Calculated properties

PBEsol gives PdPt2Al (space group #123) a volume of 14 Å3/atom. TASK gives LiNbO2 (space group P63/mmc) (-1.2% uniaxial strain along [11-20]) a directional harmonic mean hole mass ⟨1/mh*⟩⁻¹ of 0.655 m₀. LDA predicts that ordered Sn0.5Si0.5C (space group #25) has a DOS near EF (about ±0.2 eV) of 0.317 states/eV per atom and an average Fermi velocity of 5.981 10⁵ m/s. HSE06 predicts that CrAu2 (space group #62) (remark: not the ground state) has a net magnetization of 1.5 μ_B/atom. HSE12s gives TiOsFeAl (space group #216) ((001) biaxial strain, ε∥ = +3.6%, ε⊥ = 0) a net magnetization of 0.8 μ_B/atom. HSE06 gives Ti3WO8 (space group #71) a DOS near EF (about ±0.4 eV) of 0.123 states/eV per atom, a DOS spin polarization near EF of 94.54 % and a largest single-site spin moment (m_max) of 0.798 Bohr magnetons. rVV10 gives NbMoWReSe8 (space group #25) a volume of 22 Å3/atom. HSE06+D3(BJ) gives C2H9N11O8 (space group #15) (at p = 2 GPa) a calculated E_gap of 4.5 eV. r2SCAN predicts that RuO2 (ruthenium oxide) (space group #12) has a calculated E_gap of 0.0 eV. Experimentally, RuO2 (P42/mnm) has a band gap of 0 eV (a metal, no gap). PBEsol gives LaCo3CuC (space group #191) a volume of 12 Å3/atom. PBEsol gives Ru3Ir (space group #25) a formation energy per atom of 0.0 eV per atom. HSE06 gives Pb2YNbO6 (space group #12) (biaxial ε∥ = +2.4%, (001) plane) a d_max from Y to its first coordination shell of 2.275 Å and a lattice strain Δd/d0 of the (001) planes of -2.736 %. r²SCAN+D3(BJ) predicts that CH4N2O (space group P21212) (at 1 GPa) has an average electron effective mass of 1.77 m₀. LDA gives Li3Dy (space group #225) a net magnetization of 1.2 μ_B/atom. HSE06 predicts that Ge2CdBr6 (space group P-31m) has a calculated minimum direct band gap of 3.332 eV. PET-MAD-S 1.6 (machine-learned potential) gives stannite Cu2ZnSiTe4 a volume of 27 Å3/atom.